SevenNet-0 (machine-learned potential) run on SSeZr₄ in C2/m, monoclinic finished: average volume per atom = 21.1 A^3/atom
PBEsol run on BPd₂ in Pnnm, orthorhombic finished: average volume per atom = 12.4 A^3/atom; vs experiment: volume = 12.47 Å³/atom (diffraction)
r²SCAN run on AlB2-type hafnium diboride finished: average volume per atom = 9.9 A^3/atom; vs experiment: volume = 9.90 Å³/atom (diffraction)
r²SCAN run on Ge₂LaPdSi in I4mm, tetragonal finished: average volume per atom = 19.6 A^3/atom
HSE06 run on SnTi₃ in Pm-3n, cubic finished: average volume per atom = 17.7 A^3/atom
r²SCAN run on Co₂FeGa₂Ir₂Zn in P4mm, tetragonal, superlattice period 1 + 1 finished: average volume per atom = 12.6 A^3/atom
PBEsol run on AuCuFePt in I-4m2, tetragonal finished: average volume per atom = 13.8 A^3/atom
LDA run on elemental antimony in I4₁/amd, tetragonal finished: average volume per atom = 28.1 A^3/atom; vs experiment: Sb (R-3m): volume = 30.20 Å³/atom (diffraction)
PBEsol run on UCo2Pt2Sn in P-4m2, 2 + 2 superlattice (remark: doubtful) finished: average volume per atom = 15.9 A^3/atom
HISS run on ZrNbMo2Si2 in Pmn21 finished: average volume per atom = 15.8 A^3/atom
PBEsol run on WNi3 in P4/mmm finished: average volume per atom = 11.7 A^3/atom
r²SCAN run on Ba₂PdSr₃ in Immm, orthorhombic finished: average volume per atom = 51.1 A^3/atom
PET-OMAD-S (machine-learned potential) run on SeZr in Cmcm, orthorhombic finished: average volume per atom = 19.3 A^3/atom
HSE06 run on AlCo₂FeGaHfIr₂ in P-4m2, tetragonal, superlattice period 1 + 1 finished: average volume per atom = 14.0 A^3/atom
MACE-MPA-0 (machine-learned potential) run on Zr8FeNiCo2 in P4212, 2 + 2 superlattice finished: average volume per atom = 18.6 A^3/atom
PET-OMat-S (machine-learned potential) run on BaSrFeRuO6 in R-3m, 2 + 2 superlattice finished: average volume per atom = 12.8 A^3/atom
PBEsol run on AsAuBa₂ in Fm-3m, cubic finished: average volume per atom = 30.3 A^3/atom
r²SCAN run on CoFe₄MnPt₂ in P-6m2, hexagonal, superlattice period 1 + 1 (remark: doubtful) finished: average volume per atom = 13.4 A^3/atom
r²SCAN run on L12 Cu₃Pt finished: average volume per atom = 12.5 A^3/atom
PBEsol run on Al₂NbO₈V in Pmma, orthorhombic, superlattice period 2 + 2 finished: average volume per atom = 11.6 A^3/atom
PBEsol run on Cs₂LuScTe₄ in R-3m, rhombohedral, superlattice period 2 + 2 finished: average volume per atom = 35.5 A^3/atom
PET-OMat-S+D3(BJ) (machine-learned potential) run on Fe₄GeSiTi₂ in P4/mmm, tetragonal, superlattice period 1 + 1 finished: average volume per atom = 11.4 A^3/atom
PET-MAD-S 1.6 (machine-learned potential) run on Ba₂Cu₂La₂S₃Se₃ in Pm, monoclinic, superlattice period 1 + 1 finished: average volume per atom = 27.9 A^3/atom
PBEsol run on ScSe₂ in P4/nmm, tetragonal finished: average volume per atom = 19.7 A^3/atom
r²SCAN run on AlPRb in C2/m, monoclinic finished: average volume per atom = 25.9 A^3/atom
MACE-MPA-0 (machine-learned potential) run on Ag₂SSeSr₂Te₄Y₂ in Amm2, orthorhombic finished: average volume per atom = 28.8 A^3/atom
MS2 run on TiSe in P-6m2 finished: average volume per atom = 16.9 A^3/atom; vs experiment: TiSe (P63/mmc): volume = 17.06 Å³/atom (diffraction)
PBEsol run on Al₂Cr₅Mo in P-4m2, tetragonal finished: average volume per atom = 12.3 A^3/atom
r²SCAN run on C₃Nb₂Ta₂ in R-3m, rhombohedral, superlattice period 2 + 2 finished: average volume per atom = 12.4 A^3/atom
PBEsol run on Fe₂Ni₂V in C2/m, monoclinic (remark: not the ground state; doubtful) finished: average volume per atom = 10.9 A^3/atom
r²SCAN run on BaCaCu2AsSb in Pmm2, 2 + 2 superlattice finished: average volume per atom = 24.7 A^3/atom
LDA run on C15 NbCr2 in Fd-3m finished: average volume per atom = 13.1 A^3/atom; vs experiment: volume = 14.13 Å³/atom (diffraction)